- AgZnGaS₃ in Cm, No. 8: PET-OMAD-S (machine-learned potential) lowest zone-centre optic mode frequency (negative when imaginary) 48.93 cm⁻¹
- Sn₂Nb₂O₇ in C2/m, No. 12: DFT-LDA (remark: doubtful: it includes the strain energy of another functional's geometry) formation enthalpy -2.39 eV per atom
- Ga2Sb in P63/mmc: DFT-LDA (remark: doubtful) electronic density of states near the Fermi level (within about 0.2 eV) 0.418 states/eV per atom
- BaCdBiH in P3m1: r2SCAN-L atomic volume 27.4 Å3/atom
- AsSeCl in C2/m, No. 12: PET-MAD-S 1.6+D3(BJ) (machine-learned potential) lowest zone-centre optic mode frequency (negative when imaginary) 57.36 cm⁻¹
- InSH in P-6m2: SG4 atomic volume 14.1 Å3/atom
- Au in Fm-3m: EAM (force field) atomic volume 16.9 Å3/atom; vs experimental value: volume = 16.96 Å³/atom (diffraction)
- LaCuOSe in P4/nmm: r2SCAN meta-GGA computed E_gap 1.84 eV; vs experimental value: band gap = 2.82 eV (tetragonal, direct)
- ScAlCO in P6₃mc, No. 186: PET-MAD-S 1.6 (machine-learned potential) atomic volume 11.6 Å3/atom; vs experimental value: ScAlCO (R-3m): volume = 11.55 Å³/atom (293 K, diffraction)
- Pb₄S₆SeTe in R3m, No. 160, on the lattice of Sn4S6SeTe: LAK electronic density of states near the Fermi level (within about 0.4 eV) 0.362 states/eV per atom
- TiSnPtSe6 in P312: optB88-vdW atomic volume 25.0 Å3/atom
- Mo₂B₃ in Imm2, No. 44: PET-OMat-S (machine-learned potential) lowest zone-centre optic mode frequency (negative when imaginary) 200.2 cm⁻¹
- KBaSeBr in P4/mmm, No. 123: DFT (PBEsol) computed E_gap 2.20 eV
- YHSSe in P2₁/m, No. 11: DFT-LDA formation enthalpy -1.43 eV per atom
- RbZnP in P4/nmm, No. 129: r2SCAN meta-GGA (remark: doubtful) hole effective mass (harmonic mean over directions) 0.504 m_e
- InPd₂Ga in Cmcm, No. 63: HSEsol computed E_gap 0.00 eV
- Zn₅S₄Te in I4̄m2, No. 119: PET-OMAD-S (machine-learned potential) polycrystalline shear modulus in the Voigt-Reuss-Hill approximation 30.79 GPa, VRH-averaged elastic modulus E 80.48 GPa, C11 121.7 GPa, C12 32.47 GPa, C13 56.43 GPa, C33 91.30 GPa
- SnPb₂CGe₂ in I4̄m2, No. 119, +1.8% shear strain between [001] and [110]: r2SCAN meta-GGA (remark: without LO-TO splitting) maximum zone-center phonon frequency (no LO-TO splitting) 414 cm⁻¹
- orthorhombic LaGaO₃ in Pnma, No. 62, -0.75% biaxial strain in the (001) plane: r2SCAN meta-GGA ε_s 26.4; vs experimental value: LaGaO3 (Pnma): static permittivity = 27 (by microwave measurement, on a polycrystal)
- Sr4SbBr5 in C2/m: HSE06 hybrid DFT computed E_gap 2.20 eV
- WAs₂ in C2/m, No. 12, +1.2% biaxial strain in the (010) plane: HSE06 hybrid DFT electronic density of states near the Fermi level (within about 0.2 eV) 0.228 states/eV per atom, E(ε) − E(0) 5.715 meV atom⁻¹, mean in-plane normal stress in the tension-positive convention 4.571 GPa
- Zn5Si in P-62m, on the lattice of Cu5Si: HISS+SOC (remark: doubtful) electronic density of states near the Fermi level (within about 0.2 eV) 0.303 states/eV per atom
- Cs₂RbWF₆ in Fm3̄m, No. 225: r2SCAN+D3(BJ) formation enthalpy -2.58 eV per atom
- K₂GaScO₄ in P2/m, No. 10: r2SCAN meta-GGA (remark: without LO-TO splitting) maximum zone-center phonon frequency (no LO-TO splitting) 569 cm⁻¹
- In₂Ga₂AsP₃ in Pmm2, No. 25: PET-OMat-S (machine-learned potential) mean phonon thermal conductivity κ_ph at a temperature of 300 K 23.04 W/m·K, direction-averaged lattice contribution to the thermal conductivity at room temperature with every element isotopically pure 23.34 W/m·K
- GaAl₄P₂As₃ in I4̄m2, No. 119: DFT-LDA hole effective mass (harmonic mean over directions) 0.252 m_e, polycrystalline shear modulus in the Voigt-Reuss-Hill approximation 46.21 GPa, VRH-averaged elastic modulus E 116.2 GPa, C11 150.6 GPa, C12 30.48 GPa
- tetragonal YC₂, +2% uniaxial strain along [110]: HSE06 hybrid DFT electronic density of states near the Fermi level (within about 0.2 eV) 0.225 states/eV per atom, ⟨v_F⟩ 10.46 10⁵ m/s, E(ε) − E(0) 3.259 meV atom⁻¹, uniaxial stress (tension positive) 3.625 GPa
- Cd₂Hg₄Se₃S₃ in P1, No. 1: Stillinger-Weber (force field) atomic volume 26.5 Å3/atom
- Ag2CdSiSe3Te in Cm, +3% biaxial strain in the (100) plane, other dimensions held: DD-PBE0 computed direct band gap 1.054 eV
- Ir2AgAuSn8 in I4/mmm: r2SCAN meta-GGA electronic density of states near the Fermi level (within about 0.4 eV) 0.396 states/eV per atom
- Cu₆SnGe in P6̄m2, No. 187: DFT (PBEsol) electronic density of states near the Fermi level (within about 0.2 eV) 0.271 states/eV per atom
- ilmenite-type NaMnCl₃, -3% biaxial strain in the (11-20) plane: DFT (PBEsol) lowest zone-centre optic mode frequency (negative when imaginary) 79.56 cm⁻¹